- Hg2Cd4S3Se3 (space group P3m1), on the lattice of Hg2Zn4S3Se3: r2SCANh calculated smallest direct gap 1.216 eV
- SnHfS3Se (space group Pm, monoclinic): vdW-DF2 (remark: doubtful: this method may have relaxed the cell to another structure than the given one; without LO-TO splitting) highest zone-center phonon 308 cm⁻¹
- cubic perovskite BiBaO3: TM volume 16.8 Å³ per atom; vs experiment: BiBaO3 (C2/m): volume 16.51 Å³/atom (diffraction)
- Ga2Co2Ge (space group P-3m1, trigonal), +2% biaxial strain parallel to (0001): PET-OMat-S (machine-learned potential) energy relative to the unstrained cell 9.683 meV/atom, mean in-plane stress, positive in tension 5.387 GPa
- Ni6Pt2LaCaB2 (space group P6/mmm, hexagonal), +2% biaxial strain parallel to (0001): PET-OMat-S (machine-learned potential) volume 14.1 Å³ per atom
- Sr2Ge3O8 (space group C2/m, monoclinic): DFT (PBEsol) electron effective mass 0.36 electron masses
- Te2Se (space group P63mc, hexagonal), under uniaxial strain of +1.5% in the [0001] direction: TASK calculated smallest direct gap 1.041 eV
- SiPtGe (space group Pnma, orthorhombic): LAK density of states within about 0.4 eV of the Fermi level 0.384 states/eV per atom
- Pb2Ge3O8 (space group C2/m, monoclinic): HSE06 hybrid DFT calculated smallest direct gap 4.578 eV
- CuIrLa (space group Imma, orthorhombic): DFT-LDA density of states within about 0.2 eV of the Fermi level 0.472 states/eV per atom
- MoTi2Ge2Si4 (space group C222, orthorhombic), +1.5% biaxial strain parallel to (100): HSE06 hybrid DFT calculated band gap 0.00 eV
- C4H5BrN2O (space group P-1, triclinic), pressure: 4 GPa: HISS calculated smallest direct gap 4.970 eV
- Hf5Sb4 (space group I4/m, tetragonal): HSE12s calculated band gap 0.00 eV
- MgSc2Fe (space group P4/mmm), +2% biaxial strain in the (001) plane: HSE12 lowest optical phonon at the zone centre (negative if imaginary) 167.4 cm⁻¹
- ScAgV2O7 (space group C2), -0.8% uniaxial strain along [100]: r2SCAN meta-GGA energy relative to the unstrained cell 0.278 meV/atom, uniaxial stress, positive in tension -0.730 GPa
- Li3BiO4 (space group I-43m): DD-RSH-CAM onset of strong absorption (10 per μm) 4.392 eV, reflectance at 589 nm 10.09 %, refractive index at 589 nm 1.931, extinction coefficient at 589 nm 0.000, refractive index at 193 nm 1.854, extinction coefficient at 193 nm 0.885